Ga4Ti5 in P63/mcm, +2% uniaxial strain along [0001] / PBEsol / V/N 15.8 Å³ per atom; vs observed: unstrained Ga4Ti5 (P63/mcm): volume = 16.21 Å³/atom (diffraction)
Ge2N2O in Cmc21 / PET-MAD-S 1.6 (machine-learned potential) / V/N 13.8 Å³ per atom; vs observed: volume = 13.68 Å³/atom (diffraction)
SnNi2LaGe in I4mm / PET-OMat-S (machine-learned potential) / V/N 19.3 Å³ per atom
Cu5Ni in C2/m, -1% biaxial strain in the (001) plane / PBEsol / V/N 10.9 Å³ per atom
Cd6SSe2Te3 in C2/m / PBEsol / V/N 24.3 Å³ per atom
HfZrMo4 in F-43m, at 10 GPa / PBE / V/N 17.4 Å³ per atom
Sn2GeSi2 in R3m / PW91 / V/N 27.6 Å³ per atom
BiLiTe2 in R-3m / PBE / V/N 30.0 Å³ per atom
GaP in R-3m, -1% biaxial strain in the (11-20) plane / PBE+D4 / V/N 19.9 Å³ per atom; vs observed: unstrained GaP (F-43m): volume = 20.24 Å³/atom (diffraction)
Ni3CoSi4 in Pmc21, +2.4% biaxial strain in the (001) plane / PBE / V/N 12.4 Å³ per atom
WMoSSe3 in P3m1, +3% biaxial strain in the (0001) plane / PBE+D3(BJ) / V/N 20.1 Å³ per atom
BiLiO3 in R-3c / PBE / V/N 12.4 Å³ per atom
ZrSe2 in Fm-3m / PBE / V/N 24.0 Å³ per atom
NiVSi in P-62m / PET-OMat-S (machine-learned potential) (remark: not the ground state) / V/N 12.3 Å³ per atom
Nb5ZrCN5 in P3m1, +3% uniaxial strain along [11-20] / PBEsol / V/N 10.9 Å³ per atom
1T-HfS2 in P-3m1, +1% uniaxial strain along [11-20] / LDA / V/N 20.8 Å³ per atom
InGaO3 in C2/m / PBEsol / V/N 11.5 Å³ per atom; vs observed: InGaO3 (P63/mmc): volume = 11.42 Å³/atom (diffraction)
Sn3S5Se in P3m1 / r²SCAN+rVV10 / V/N 23.5 Å³ per atom
Ge5Se4Te in C2/m, at 1 GPa / LDA / V/N 22.1 Å³ per atom
FeMn5Ge2 in Amm2 / r²SCAN / V/N 14.0 Å³ per atom
Hf2Au2Rb2PN3 in Fmm2 / vdW-DF-cx / V/N 24.8 Å³ per atom
W4S5Se3 in Cm, Cm order with 35% unlike pairs / MACE-MPA-0+D3(BJ) (machine-learned potential) / V/N 19.0 Å³ per atom
Cd2NF in R-3m, +1.5% uniaxial strain along [0001] / PBEsol / V/N 14.2 Å³ per atom
rocksalt InN in Fm-3m / SCAN / V/N 12.5 Å³ per atom; vs observed: InN (P63mc): volume = 15.39 Å³/atom (diffraction)
In2Ga2SSe3 in P3m1, -1.5% biaxial strain in the (0001) plane / PET-OMat-S+D3(BJ) (machine-learned potential) / V/N 25.5 Å³ per atom
NbTaSc2O8 in I-4 / r²SCAN+rVV10 / V/N 10.8 Å³ per atom
Ti2CN in P4/mmm / PET-MAD-S 1.6 (machine-learned potential) / V/N 9.9 Å³ per atom
TaGe in P63/mmc / PET-MAD-S 1.6 (machine-learned potential) / V/N 21.6 Å³ per atom
Mo3WN4 in P2/m, +1% uniaxial strain along [010] / PET-MAD-S 1.6 (machine-learned potential) / V/N 10.0 Å³ per atom
3R-WS2 in R3m, +2% uniaxial strain along [0001] / LDA / V/N 17.4 Å³ per atom; vs observed: unstrained WS2 (R3m): volume = 17.74 Å³/atom (diffraction)
CuPt-ordered Ga2PAs / PBEsol / V/N 21.6 Å³ per atom
SnGeN2 in Ima2, +1% biaxial strain in the (001) plane / PBEsol / V/N 14.0 Å³ per atom